Simulation summary

| formula | symmetry | system | theory | remark | result | measured |
|---|---|---|---|---|---|---|
| tetragonal potassium manganese sulfide (KMn2S2) | I4/mmm, tetragonal | - | PBEsol+SOC | doubtful | DOS within ~0.2 eV of EF 0.688 states/eV per atom | - |
| monoclinic chromium gold selenide (CrAuSe4) | P2/m, monoclinic | spins parallel | LDA | - | net spin moment 0.46 μB per atom | - |
| Ta2CrMn | Fm-3m | - | HSE06 | - | average volume per atom 14.3 Å³/atom | - |
| orthorhombic niobium oxide (NbO2) | Fmm2, orthorhombic | - | r2SCAN+D3(BJ) | - | average volume per atom 12.5 Å³/atom | NbO2 (I41/a): volume 11.71 Å³/atom (diffraction) |
| hexagonal Ni2In | P63/mmc, hexagonal | - | PET-OMat-S (machine-learned potential) | - | formation energy -0.02 eV per atom | - |
| rhombohedral Sn2Ge2Si3 | R3m, rhombohedral | - | SevenNet-l3i5 (machine-learned potential) | - | elastic constant C44 21.77 GPa; ν_VRH 0.318; HV (empirical estimate) 3.907 GPa; polycrystalline longitudinal elastic wave velocity vl 4.703 km s⁻¹; transverse sound velocity vt of the polycrystalline aggregate 2.429 km s⁻¹; θD from the mean sound velocity 276.0 K | - |
| tetragonal iron platinum palladium arsenide (FePt4PdAs) | P4/mmm, tetragonal | - | r2SCAN | - | average volume per atom 15.6 Å³/atom | - |
| Ir4P4Se3S | R3 | - | HSE06 | - | formation energy -0.86 eV per atom | - |